DFT results

BN (F-43m), +2% biaxial strain in the (110) plane by GW (G0W0 from PBE) → computed band gap 5.83 eV [experiment: unstrained BN (zincblende, F-43m): band gap 6.4 eV (300 K, indirect)]
MgZnO2 (P4/mmm), +2.4% biaxial strain in the (001) plane, other dimensions held by HSE06@PBE → computed band gap 3.13 eV [experiment: MgZnO2 (alloy, P63mc): band gap 4.5 eV (film)]
rocksalt CaS (Fm-3m) by B3LYP → computed band gap 3.84 eV [experiment: band gap 4.43 eV (NaCl type, single crystal, 2 K, indirect, X conduction band to Γ valence band)]
antifluorite Li2Se (Fm-3m), +1% uniaxial strain along [111] by HSE06@PBE → computed band gap 3.77 eV
CsCl-type RbBr (Pm-3m) by PBEsol → computed band gap 4.03 eV [experiment: RbBr (rock salt, Fm-3m): band gap 7.2 eV (mostly low-temperature values)]
CuAu-ordered GaAlAs2 (P-4m2) by HSE06@PBE → computed band gap 1.77 eV
cubic BaCl2 (Fm-3m), at 4 GPa by HSE06 → computed band gap 6.97 eV
brucite MgH2O2 (P-3m1), +2.4% shear strain between [11-20] and [1-100] by LDA → computed band gap 4.41 eV
elpasolite (K2NaAlF6) by LDA → computed band gap 6.81 eV
ScCuS2 (P3m1), -0.8% uniaxial strain along [0001] by B3LYP → computed band gap 2.13 eV [experiment: unstrained ScCuS2 (P3m1): band gap 2.05 eV (powder, diffuse reflection spectroscopy)]
BaPbSe2 (P4/mmm) by HSE06 → computed band gap 1.58 eV
SiGe (P-6m2), +3.6% biaxial strain in the (0001) plane by r2SCAN → computed band gap 0.21 eV [experiment: Si0.5Ge0.5 (alloy, amorphous): optical gap 1.45 eV (film, hydrogenated a-Si,Ge:H, about 50 at.% Ge, glow discharge, Tauc plot)]
B20 RuSi by LDA → computed band gap 0.23 eV [experiment: band gap 0.31 eV (activated resistivity)]
InGa2As3 (I-4m2) by HSE06 → computed band gap 0.90 eV
KZnAs (P63/mmc) by HSE06 → computed band gap 1.17 eV
Rb2PtTe2 (Immm) by HSE06@PBE → computed band gap 1.49 eV
cubic Rb2Se by HSE06@PBE → computed band gap 2.65 eV
GaAl2P3 (I-4m2), on the lattice of GaAl2As3 by PBEsol → computed band gap 1.53 eV
ScAuGe (P6_3mc) by PBEsol → computed band gap 0.00 eV
Cd2HgS3 (P3m1) by HSE06@PBE → computed band gap 1.33 eV
CdCl2 (Pnnm), on the lattice of CaCl2 by HSE06@PBE → computed band gap 3.46 eV [experiment: unstrained CdCl2 (phase not stated): band gap 6.7 eV (35 K, approximate, onset of interband transition above exciton peak, reflectance)]
Sc2GaN3 (I4/mmm) by PBEsol → computed band gap 0.34 eV
rutile GeO2, +1.5% biaxial strain in the (001) plane, other dimensions held by GW (G0W0 from PBEsol) → computed band gap 3.25 eV [experiment: unstrained GeO2 (rutile, P42/mnm): band gap 4.6 eV (single crystal, spectroscopic ellipsometry)]
TiGe (P63mc), on the lattice of SnGe by PBE → computed band gap 0.49 eV